Computed values

Calculations on Y₂PdGa (#225) with r2SCAN+D3(BJ)-ATM yield a volume per atom of 22.0 Å³ per atom.
Calculations on In₂Au₄BiSb (#38) with PBEsol yield a volume per atom of 21.7 Å³ per atom.
Calculations on Na₂CdSiSe₂S₂ (#5) with HSE06 yield a volume per atom of 23.0 Å³ per atom.
With MACE-MPA-0+D3(BJ) (machine-learned potential), we obtain for HfSn2SiO8 (Immm) a volume per atom of 11.3 Å³ per atom.
Calculations on Co2Cu5 (C2/m) with PBEsol yield a volume per atom of 11.0 Å³ per atom.
With MACE-MPA-0 (machine-learned potential), we obtain for Ba2CuAsO (P21/m) a volume per atom of 24.7 Å³ per atom.
With r2SCAN, we obtain for Y₁₂SiGeTe₆Se₄ (#12) a volume per atom of 27.0 Å³ per atom.
Calculations on LiAuHg₄In₂S₈ (#6) with MACE-MPA-0 (machine-learned potential) yield a volume per atom of 26.0 Å³ per atom.
With MACE-MPA-0 (machine-learned potential), we obtain for YC₂ (yttrium dicarbide) (#69) a volume per atom of 14.0 Å³ per atom. Measurements on YC2 (I4/mmm) find a volume of 13.95 Å³/atom (diffraction).
With r2SCAN, we obtain for hexagonal SrNiO3 (P63/mmc) a volume per atom of 11.9 Å³ per atom.
With revTPSS, we obtain for Nb₄Co₄SiGe₃ (#215) a volume per atom of 14.8 Å³ per atom.
Calculations on CsO₃Br (#160) with r2SCAN+D4 yield a volume per atom of 19.8 Å³ per atom.
Calculations on Rh₃Ni (#69) with PET-OMat-S (machine-learned potential) yield a volume per atom of 13.3 Å³ per atom.
Calculations on Cs₃K₂LiBi₂ (#166) with TPSS yield a volume per atom of 45.2 Å³ per atom.
With PBEsol, we obtain for Y₈O₅N (#21) (remark: doubtful: it relaxed to a cell whose proportions differ from the given one's by over 8%) a volume per atom of 15.9 Å³ per atom.
Calculations on Cs3KNa2P3H3 (R3) with r2SCAN yield a volume per atom of 29.0 Å³ per atom.